Calculated properties

AlBN2 (Pm, #6), ε_biax = -0.75% in the (100) plane | PBEsol on HSE06 bands+SOC | directionally averaged electron mobility at room temperature: 152.1 cm²/Vs | μn (∥ strain plane, avg., 300 K): 181.0 cm²/Vs
AuScGe (F-43m, #216), under uniaxial strain of -0.8% in the [111] direction | PBEsol on HSE06 bands+SOC | directionally averaged electron mobility at room temperature: 189.7 cm²/Vs | longitudinal electron mobility (parallel to stress, 300 K): 184.2 cm²/Vs | average electron mobility perpendicular to the stress at room temperature: 192.5 cm²/Vs | isotropically averaged hole mobility (T = 300 K): 1002 cm²/Vs | hole mobility parallel to the applied stress at room temperature: 1557 cm²/Vs | average hole mobility perpendicular to the stress at room temperature: 724.1 cm²/Vs
ZrPtGe (F-43m), -4.5% biaxial strain in the (001) plane | PBEsol on HSE06 bands+SOC | directionally averaged electron mobility at room temperature: 51.33 cm²/Vs | μn (∥ strain plane, avg., 300 K): 52.34 cm²/Vs | out-of-plane electron mobility at room temperature under in-plane strain: 49.32 cm²/Vs | isotropically averaged hole mobility (T = 300 K): 493.7 cm²/Vs | 300 K average hole mobility in the plane of the applied strain: 537.7 cm²/Vs | out-of-plane hole mobility at room temperature (normal to the strain plane): 405.8 cm²/Vs
β-beryllia, under uniaxial strain of -1% in the [001] direction | PBEsol on HSE06 bands+SOC | directionally averaged electron mobility at room temperature: 433.5 cm²/Vs | longitudinal electron mobility (parallel to stress, 300 K): 479.4 cm²/Vs | average electron mobility perpendicular to the stress at room temperature: 410.5 cm²/Vs
HgK2Te (Fm-3m, #225) | PBEsol on HSE06 bands+SOC | directionally averaged electron mobility at room temperature: 53.34 cm²/Vs
GeSi3C3Sn (Cm), +1% biaxial strain in the (010) plane | PBEsol on HSE06 bands+SOC | directionally averaged electron mobility at room temperature: 1877 cm²/Vs | μn (∥ strain plane, avg., 300 K): 1986 cm²/Vs | out-of-plane electron mobility at room temperature under in-plane strain: 1660 cm²/Vs | isotropically averaged hole mobility (T = 300 K): 562.1 cm²/Vs | 300 K average hole mobility in the plane of the applied strain: 820.0 cm²/Vs
cubic cadmium(II) selenide (F-43m, #216), ε_biax = +1.2% in the (110) plane | PBEsol on HSE06 bands+SOC | directionally averaged electron mobility at room temperature: 746.4 cm²/Vs | μn (∥ strain plane, avg., 300 K): 750.0 cm²/Vs | out-of-plane electron mobility at room temperature under in-plane strain: 739.3 cm²/Vs | isotropically averaged hole mobility (T = 300 K): 55.02 cm²/Vs | 300 K average hole mobility in the plane of the applied strain: 36.88 cm²/Vs | out-of-plane hole mobility at room temperature (normal to the strain plane): 91.29 cm²/Vs; vs expt.: unstrained CdSe (zincblende, F-43m): hole mobility = 10 cm²/(V s) (intrinsic); unstrained CdSe (β, F-43m): electron mobility = 500 cm²/(V s) (single crystal, 300 K, largest measured, nearly pure)
MgZn2O3 (I-4m2), at 10 GPa | PBEsol on HSE06 bands+SOC | directionally averaged electron mobility at room temperature: 193.5 cm²/Vs | μe,ab (300 K): 196.4 cm²/Vs | c-axis electron mobility μn (300 K): 187.7 cm²/Vs
ScMgNO (P4/mmm, #123), under uniaxial strain of -2.4% in the [001] direction | PBEsol on HSE06 bands+SOC | directionally averaged electron mobility at room temperature: 415.6 cm²/Vs | average electron mobility perpendicular to the stress at room temperature: 596.5 cm²/Vs
tellurium(VI) oxide (R-3c, #167), under uniaxial strain of -1.6% in the [0001] direction | PBEsol on HSE06 bands+SOC | directionally averaged electron mobility at room temperature: 95.29 cm²/Vs | longitudinal electron mobility (parallel to stress, 300 K): 112.2 cm²/Vs | average electron mobility perpendicular to the stress at room temperature: 86.81 cm²/Vs
GeSi2 (P3m1, #156), under uniaxial strain of -1.2% in the [0001] direction | PBEsol on HSE06 bands+SOC (remark: doubtful) | directionally averaged electron mobility at room temperature: 974.2 cm²/Vs | longitudinal electron mobility (parallel to stress, 300 K): 795.5 cm²/Vs | average electron mobility perpendicular to the stress at room temperature: 1064 cm²/Vs | isotropically averaged hole mobility (T = 300 K): 2274 cm²/Vs | average hole mobility perpendicular to the stress at room temperature: 907.2 cm²/Vs
SrS2 (I4/mcm) | PBEsol on HSE06 bands+SOC | directionally averaged electron mobility at room temperature: 28.09 cm²/Vs | μe,ab (300 K): 35.78 cm²/Vs | c-axis electron mobility μn (300 K): 12.71 cm²/Vs | isotropically averaged hole mobility (T = 300 K): 39.38 cm²/Vs | μh in the basal plane at room temperature: 51.77 cm²/Vs | hole mobility along the c axis at room temperature: 14.60 cm²/Vs
WZn3N4 (I-42m, #121), ε_biax = -3% in the (100) plane | PBEsol on HSE06 bands+SOC | directionally averaged electron mobility at room temperature: 76.65 cm²/Vs | μn (∥ strain plane, avg., 300 K): 60.22 cm²/Vs | out-of-plane electron mobility at room temperature under in-plane strain: 109.5 cm²/Vs | isotropically averaged hole mobility (T = 300 K): 72.50 cm²/Vs | 300 K average hole mobility in the plane of the applied strain: 79.84 cm²/Vs | out-of-plane hole mobility at room temperature (normal to the strain plane): 57.81 cm²/Vs
1T-hafnium disulphide | PBEsol on HSE06 bands+SOC | directionally averaged electron mobility at room temperature: 28.57 cm²/Vs | μe,ab (300 K): 36.82 cm²/Vs | c-axis electron mobility μn (300 K): 12.06 cm²/Vs | isotropically averaged hole mobility (T = 300 K): 21.78 cm²/Vs | μh in the basal plane at room temperature: 9.007 cm²/Vs | hole mobility along the c axis at room temperature: 47.32 cm²/Vs
BeOsSn (I4mm) | PBEsol on HSE06 bands+SOC | directionally averaged electron mobility at room temperature: 147.3 cm²/Vs | μe,ab (300 K): 133.9 cm²/Vs | c-axis electron mobility μn (300 K): 174.0 cm²/Vs | isotropically averaged hole mobility (T = 300 K): 819.7 cm²/Vs | μh in the basal plane at room temperature: 604.6 cm²/Vs | hole mobility along the c axis at room temperature: 1250 cm²/Vs
ZnCdS2 (P-4m2, #115), pressurized to 1.5 GPa | PBEsol on HSE06 bands+SOC | directionally averaged electron mobility at room temperature: 427.0 cm²/Vs | μe,ab (300 K): 426.3 cm²/Vs | c-axis electron mobility μn (300 K): 428.5 cm²/Vs | isotropically averaged hole mobility (T = 300 K): 47.70 cm²/Vs | μh in the basal plane at room temperature: 49.06 cm²/Vs | hole mobility along the c axis at room temperature: 44.98 cm²/Vs
wurtzite BAs (P63mc), -3% uniaxial strain along [0001] | PBEsol on HSE06 bands+SOC | directionally averaged electron mobility at room temperature: 635.9 cm²/Vs | longitudinal electron mobility (parallel to stress, 300 K): 213.4 cm²/Vs | average electron mobility perpendicular to the stress at room temperature: 847.1 cm²/Vs
aluminium monotelluride (R-3m, #166), ε_biax = -0.75% in the (0001) plane | PBEsol on HSE06 bands+SOC | directionally averaged electron mobility at room temperature: 104.1 cm²/Vs | μn (∥ strain plane, avg., 300 K): 80.25 cm²/Vs | out-of-plane electron mobility at room temperature under in-plane strain: 151.7 cm²/Vs | isotropically averaged hole mobility (T = 300 K): 187.8 cm²/Vs | 300 K average hole mobility in the plane of the applied strain: 82.61 cm²/Vs | out-of-plane hole mobility at room temperature (normal to the strain plane): 398.1 cm²/Vs
delafossite silver aluminum oxide (R-3m, #166), ε_biax = +0.5% in the (0001) plane | PBEsol on HSE06 bands+SOC | directionally averaged electron mobility at room temperature: 106.9 cm²/Vs | μn (∥ strain plane, avg., 300 K): 65.19 cm²/Vs | out-of-plane electron mobility at room temperature under in-plane strain: 190.4 cm²/Vs | isotropically averaged hole mobility (T = 300 K): 15.12 cm²/Vs | 300 K average hole mobility in the plane of the applied strain: 15.37 cm²/Vs | out-of-plane hole mobility at room temperature (normal to the strain plane): 14.63 cm²/Vs
WSTe (R3m, #160), ε_biax = -0.5% in the (0001) plane | PBEsol on HSE06 bands+SOC | directionally averaged electron mobility at room temperature: 339.8 cm²/Vs | μn (∥ strain plane, avg., 300 K): 364.0 cm²/Vs | out-of-plane electron mobility at room temperature under in-plane strain: 291.3 cm²/Vs | isotropically averaged hole mobility (T = 300 K): 157.7 cm²/Vs | 300 K average hole mobility in the plane of the applied strain: 191.7 cm²/Vs | out-of-plane hole mobility at room temperature (normal to the strain plane): 89.64 cm²/Vs
BiAlO4 (Cmmm, #65) | PBEsol on HSE06 bands+SOC | directionally averaged electron mobility at room temperature: 633.8 cm²/Vs
α-trimagnesium diantimonide | PBEsol on HSE06 bands+SOC | directionally averaged electron mobility at room temperature: 365.9 cm²/Vs | μe,ab (300 K): 356.4 cm²/Vs | c-axis electron mobility μn (300 K): 384.8 cm²/Vs | isotropically averaged hole mobility (T = 300 K): 243.6 cm²/Vs | μh in the basal plane at room temperature: 114.2 cm²/Vs | hole mobility along the c axis at room temperature: 502.4 cm²/Vs; vs expt.: electron mobility = 20 cm²/(V s) (298 K), hole mobility = 82 cm²/(V s) (298 K), hole mobility = 11.25 cm²/(V s) (single crystal, 2.2e+17 carriers per cm³, in the basal plane, 295 K, Hall mobility, dc Hall effect and four-probe resistivity)
LISe (P-4m2, #115) | PBEsol on HSE06 bands+SOC | directionally averaged electron mobility at room temperature: 320.5 cm²/Vs | μe,ab (300 K): 314.0 cm²/Vs | c-axis electron mobility μn (300 K): 333.5 cm²/Vs | isotropically averaged hole mobility (T = 300 K): 33.04 cm²/Vs | μh in the basal plane at room temperature: 34.98 cm²/Vs | hole mobility along the c axis at room temperature: 29.17 cm²/Vs; vs expt.: LiInSe2 (orthorhombic, Pna21): electron mobility = 137 cm²/(V s)
Zn2STe (P-4m2, #115), under uniaxial strain of -1.6% in the [001] direction | PBEsol on HSE06 bands+SOC | directionally averaged electron mobility at room temperature: 493.3 cm²/Vs | longitudinal electron mobility (parallel to stress, 300 K): 536.6 cm²/Vs | average electron mobility perpendicular to the stress at room temperature: 471.6 cm²/Vs | isotropically averaged hole mobility (T = 300 K): 152.8 cm²/Vs | hole mobility parallel to the applied stress at room temperature: 89.20 cm²/Vs | average hole mobility perpendicular to the stress at room temperature: 184.6 cm²/Vs